hexagonal molybdenum(III) chloride [P6$_{3}$/mcm] by r²SCAN+U+rVV10 -> density 3.29 g/cm³; vs experimental value: MoCl3 (phase not stated): density 3.714 g/cm³ (298 K)
rhombohedral KIrS$_{2}$ [R-3m] by r²SCAN -> volume 20.0 Å³/atom
rhombohedral Li$_{2}$CaC [R-3m] by r²SCAN -> volume 13.6 Å³/atom
orthorhombic Ni$_{4}$SiAs [Pmn2$_{1}$] by r²SCAN -> energy of formation -0.35 eV/atom
K2CuMoF6 [P-3m1], transition: Néel by r²SCAN+U fit to orders -> Curie-Weiss temperature by the fit to orders -21 K
Ca2C3 [Pnnm] by r²SCAN -> energy of formation -0.25 eV/atom
inverse spinel Mg2SnO4 [Imma] by r²SCAN -> density 4.76 g/cm³, cohesive energy 5.08 eV/atom; vs experimental value: Mg2SnO4 (Fd-3m): density 4.74 g/cm³
rhombohedral ZrSbO$_{3}$F$_{3}$ [R3] by r²SCAN -> bulk modulus 30 GPa
rhombohedral K$_{4}$ZnAs$_{2}$ [R-3m] by r²SCAN+rVV10 -> density 2.47 g/cm³, energy above competing phases -50 meV/atom, cohesive energy 2.21 eV/atom
rhombohedral Ta$_{5}$B$_{12}$ [R-3m], spin polarization neglected by r²SCAN -> energy of formation -0.71 eV/atom
cubic TaFe [Pm-3m] by r²SCAN -> volume 14.3 Å³/atom
orthorhombic LiCuCoF$_{6}$ [Cmmm] by r²SCAN+U -> energy of formation -2.27 eV/atom
tetragonal Tl$_{2}$WCl$_{6}$ [P4/mnc] by r²SCAN+U+rVV10 -> energy of formation -1.17 eV/atom
orthorhombic lutetium orthotantalate [Pnna] by r²SCAN -> electronic permittivity by r2SCAN 4.40; vs experimental value: LuTaO4 (M'-type fergusonite, P2/a, P2/c): electronic permittivity 4.18 (ceramic, 300 K, infrared reflectivity fit)
rhombohedral Pt$_{2}$Te$_{3}$ [R-3m], spin polarization neglected by optB86b-vdW -> volume 23.7 Å³/atom
monoclinic manganese(III) oxide hydroxide [P2$_{1}$], transition: Curie by r²SCAN+U fit to orders -> Curie-Weiss temperature by the fit to orders 162 K, magnon bandwidth by the fit to orders 37 meV, spin-wave stiffness by the fit to orders 39 meV Å²
BaMg2Ge2 [I4/mmm] by r²SCAN+rVV10 -> net moment 0.00 μB/atom
cubic TlLaTe$_{2}$ [Fm-3m] by r²SCAN+rVV10 -> net moment 0.00 μB/atom
monoclinic Cs$_{2}$In$_{3}$Sb$_{3}$Te [Cm] by r²SCAN+rVV10 -> bulk modulus 19 GPa
trigonal AgCuF$_{6}$ [P312] by r²SCAN -> largest atomic moment 1.05 μB, magnetisation 0.00 T
Ti2NiOs [Fm-3m], (111) surface by r²SCAN -> surface energy 2.30 J/m2
trigonal SrBi$_{4}$Te$_{4}$ [P-3m1] by HSE -> calculated band gap 0.00 eV
Rb2CuFeO4 [I-4] by GGA-PBE -> lead of parallel spins over the best other order 52.3 meV per magnetic atom
hexagonal BaFeO$_{3}$ by r²SCAN+U -> volume 12.8 Å³/atom; vs experimental value: BaFeO3 (R3m): volume 13.08 Å³/atom (293 K, diffraction)
cubic Cs$_{2}$RbLuCl$_{6}$ [Fm-3m] by an optimally tuned hybrid (PBE-based) -> tuned share of exact exchange at short range 47.8 %, spread of the Wannier function that it's tuned on 6.39 Å²
tetragonal Ti$_{4}$NiCu [P4/mmm] by r²SCAN -> shear modulus 59.2 GPa, Young's modulus 156 GPa
cubic ScCo$_{2}$As [Fm-3m] by r²SCAN -> volume 13.1 Å³/atom
orthorhombic KTaMoO$_{6}$ [Ima2], spin polarization neglected by r²SCAN -> density 4.73 g/cm³, cohesive energy 6.07 eV/atom
CsAgCl2 [P4/nmm] by HSE -> calculated band gap 3.78 eV; vs experimental value: CsAgCl2 (Cmcm): band gap 4.17 eV (powder, UV-vis absorption)
orthorhombic Mn$_{4}$O$_{3}$F$_{4}$ [Fdd2] by r²SCAN+U -> largest atomic moment 4.24 μB, magnetisation 0.00 T, lead of parallel spins over the best other order -5 meV per magnetic atom
rhombohedral lithium borofluoride [R-3] by r²SCAN+rVV10 -> bulk modulus 32 GPa
YAuZn [P63/mmc] by GGA-PBE -> energy of formation -0.70 eV/atom